Volume: theory against experiment

### AlB2-type ScB2
| source | value | notes |
|---|---|---|
| PBE | 10.04 Å³/atom | calculated |
| PBE0 | 9.96 Å³/atom | calculated |
| rSCAN | 9.991 Å³/atom | calculated |
| revPBE+D3 | 9.63 Å³/atom | calculated |
| LDA | 9.567 Å³/atom | calculated |
| experiment | 10.08 Å³/atom | diffraction |

### Sm2Zn17 (R-3m)
| source | value | notes |
|---|---|---|
| PBE | 16.3 Å³/atom | calculated |
| r2SCAN | 15.66 Å³/atom | calculated |
| experiment | 16.31 Å³/atom | diffraction |

### alpha-EuB2O4
| source | value | notes |
|---|---|---|
| PBE+U | 12.85 Å³/atom | calculated |
| r2SCAN | 12.2 Å³/atom | calculated |
| HSE06 | 12.53 Å³/atom | calculated |
| experiment | 12.34 Å³/atom | diffraction |

### CeCl3·7H2O (P-1)
| source | value | notes |
|---|---|---|
| r2SCAN+rVV10 | 10.45 Å³/atom | calculated |
| experiment | 10.74 Å³/atom | 120 K, diffraction |

### C6H15ClN2S (P-1)
| source | value | notes |
|---|---|---|
| r2SCAN+rVV10 | 9.09 Å³/atom | calculated |
| experiment | 9.73 Å³/atom | 292 K, diffraction |

### Fe2P-type Mn2P
| source | value | notes |
|---|---|---|
| r2SCAN | 12.44 Å³/atom | calculated |
| r2SCAN+rVV10 | 12.26 Å³/atom | calculated |
| experiment | 12.26 Å³/atom | diffraction |

### Zn3TeO6 (C2/c)
| source | value | notes |
|---|---|---|
| r2SCAN | 11.34 Å³/atom | calculated |
| experiment | 11.32 Å³/atom | 293 K, diffraction |

### Cs3Mo2I9 (P63/mmc)
| source | value | notes |
|---|---|---|
| r2SCAN+U+rVV10 | 41.56 Å³/atom | calculated |
| experiment | 40.18 Å³/atom | diffraction |

### Fe2C7O7S2 (Pnma)
| source | value | notes |
|---|---|---|
| r2SCAN+rVV10 | 15.44 Å³/atom | calculated |
| experiment | 17.13 Å³/atom | diffraction |

### glaserite-type K3YV2O8
| source | value | notes |
|---|---|---|
| PBE | 17.02 Å³/atom | calculated |
| r2SCAN | 16.3 Å³/atom | calculated |
| PBEsol | 16.19 Å³/atom | calculated |
| r2SCAN+SOC | 16.3 Å³/atom | calculated |
| HSE06 | 16.53 Å³/atom | calculated |
| experiment | 16.37 Å³/atom | 293 K, diffraction |

### C10H5Cl2NO2 (P-1)
| source | value | notes |
|---|---|---|
| rVV10 | 11.18 Å³/atom | calculated |
| r2SCAN+D3(BJ) | 11.2 Å³/atom | calculated |
| PET-OMat-S+D3(BJ) (machine-learned potential) | 11.24 Å³/atom | calculated |
| HSE06+D3 | 11.76 Å³/atom | calculated |
| r2SCAN+rVV10 | 11.03 Å³/atom | calculated |
| experiment | 11.82 Å³/atom | 173 K, diffraction |

### Ba2LuRuO6 (Fm-3m)
| source | value | notes |
|---|---|---|
| r2SCAN | 14.2 Å³/atom | calculated |
| PBE | 14.48 Å³/atom | calculated |
| HSE06 | 14.11 Å³/atom | calculated |
| PBEsol | 13.95 Å³/atom | calculated |
| CHGNet 0.3.0+D3(BJ) (machine-learned potential) | 14.32 Å³/atom | calculated |
| experiment | 14.15 Å³/atom | diffraction |